Computed values

Calculations on TiZrO4 [I-4m2] (on the lattice of HfZrO4) with PBE yield a softest optical mode frequency at q = 0 (negative if unstable) of -279.1 1/cm and a one-third of the trace of the high-frequency dielectric tensor of 5.734.
Calculations on HfNb2MoN4 [Cm] (+0.75% uniaxial strain along [001]) with PBE yield an average volume per atom of 10.8 Å³/atom.
With r2SCAN, we obtain for Fe4Co5Ni [P4/mmm] (+3% uniaxial strain along [100]) a net magnetization of 2.12 μB/atom.
With vdW-DF, we obtain for CdCuAl4O8 [F-43m, no. 216] (biaxial ε∥ = -1%, (001) plane) a largest local spin magnetic moment μ_spin of 0.585 μB.
Experiment gives VN (Fm-3m) a volume of 8.77 Å³/atom (diffraction). Calculations on WC-type VN [P-6m2] with GFN1-xTB (tight binding) yield an average volume per atom of 7.8 Å³/atom.
Calculations on NaLuS2 [R-3m, no. 166] with r2SCAN yield a theoretical electronic band gap of 2.68 eV.
With PBEsol, we obtain for NaLiGa2Te4 [I-42m, no. 121] an average volume per atom of 31.5 Å³/atom.
Calculations on a sheet of VSnSe4 with PBEsol (remark: doubtful) yield a spin polarisation of the electronic states near the Fermi level of 35.34 % and a largest local spin magnetic moment μ_spin of 0.639 μB.